Calculated properties

formula  space group  case  theory  remark  result  experiment
Cu1 La2 Ni1 Pd1  P21/m, monoclinic  -  r2SCAN  -  formation energy -0.44 eV atom⁻¹  -
ordered In0.5Ga0.5S0.5Te0.5  -  2D sheet  LDA  doubtful  CBM depth below vacuum 5.33 eV  -
Ba1 Mo3 Te3  P63/m, hexagonal  -  HSE06  -  theoretical band gap 0.00 eV  -
rhombohedral neodymium oxide fluoride  R-3m, rhombohedral  -  optB86b-vdW+U  -  highest spin magnetic moment among all atomic sites 2.836 μB  -
Ca2 Cl2 S1  R-3m, rhombohedral  2D sheet, 3 layers  PBEsol+D3(BJ)  -  valence band maximum below the vacuum level 7.06 eV  -
thallium(I) triiodide  Pnma, orthorhombic  (010) slab, 12.4 Å film  HSE06  -  theoretical band gap 2.60 eV  -
Zr2GaSeS3  C2/m  -  PBEsol  -  volume 23.0 Å³/atom  -
C54-titanium disilicide  -  Pt_Ti, 1 in 12  PBEsol  -  DOS within ~0.4 eV of EF 0.350 states/eV per atom  -
ordered In0.5Al0.5P  I-42d, tetragonal  (110) slab, 6.0 Å film  r2SCAN  -  theoretical band gap 1.03 eV  In0.5Al0.5P (zincblende random alloy, F-43m): smallest direct gap 2.6 eV (film, low-temperature optical absorption)
B1 Ga1 In2 P4  Pm, monoclinic  Ga_In⁰ (site 1 of 2), 32-atom cell, from the pure elements  PBEsol  -  defect formation enthalpy ΔHf -0.62 eV  -
Al4 Ni1 Rh2  R-3m, rhombohedral  (10-11) slab, 14.1 Å film  HSEsol  -  work function Φ 4.20 eV  -
mitrofanovite Pt3Te4  R-3m, rhombohedral  -  MS-B86bl  -  DOS within ~0.4 eV of EF 0.326 states/eV per atom  -
KNbO3  Amm2  Cs substituting for K, 16.7% Cs  HSE06  -  theoretical maximum gap around the Fermi energy 3.815 eV; theoretical HOMO-LUMO energy gap ΔEHL 3.815 eV  -
Ba1 Ca1 O10 Ru3  Cm, monoclinic  -  GAM  -  DOS within ~0.4 eV of EF 0.487 states/eV per atom; spin polarization near EF 5.67 %; highest spin magnetic moment among all atomic sites 0.811 μB  -
ordered W0.5Mo0.5AsBr  P3m1, trigonal  -  evGW0@r2SCAN  -  theoretical maximum gap around the Fermi energy 0.936 eV; theoretical HOMO-LUMO energy gap ΔEHL 0.936 eV  -
Nb4Mo5  I4/mmm  Zr substituting for Nb, 1 in 12  PET-OMAD-S (machine-learned potential)  -  ΔE_sub 0.32 eV  -
As2 Ga3 Sb1  Cmc21, orthorhombic  -  HSE06  -  a 4.118 Å; b-axis length 21.38 Å; c 6.774 Å; density ρ 5.356 g/cm3; average nearest-neighbor distance ⟨dNN⟩ 2.490 Å; min. internuclear distance 2.463 Å  -
Ca2 Mg9 Sr1  R-3m, rhombohedral  Sc_Ca, 1 in 8  PBEsol  -  DOS within ~0.4 eV of EF 0.651 states/eV per atom  -
rhombohedral double perovskite Ba2BiTaO6  -  Re_Ta, 1 in 4  r2SCAN  -  a 6.087 Å; c 14.67 Å; doped-site bond distance d_avg, averaged over the 6 nearest neighbours 1.977 Å; ΔV/V (per-atom volumes) -0.541 %  -
Au3 C6 Cs2 K1  C2/m, monoclinic  -  PBEsol  doubtful: it relaxed to a cell whose proportions differ from the given one's by over 8%  formation energy 0.25 eV atom⁻¹  -
C1 S1 Sc2  P63/mmc, hexagonal  (11-20) slab, 5.1 Å film  r2SCAN+rVV10  -  CBM depth below vacuum 3.44 eV  -
Ge3 Si8 Sn3  R3m, rhombohedral  H_Ge (site 3 of 3), 1 in 9  r2SCAN  -  ΔE_sub 2.06 eV  -
I4 K2 Te1  I4/mmm, tetragonal  V_I⁰, 28-atom cell  HSE06  -  theoretical maximum gap around the Fermi energy 1.482 eV; theoretical HOMO-LUMO energy gap ΔEHL 1.482 eV; total spin moment per cell 1 μB; highest spin magnetic moment among all atomic sites 0.474 μB  -
Bi1 Rh1 S2  R-3m, rhombohedral  Bi_S⁰, 28-atom cell, from the pure elements  SevenNet-l3i5 (machine-learned potential)  -  defect formation enthalpy ΔHf 1.02 eV  -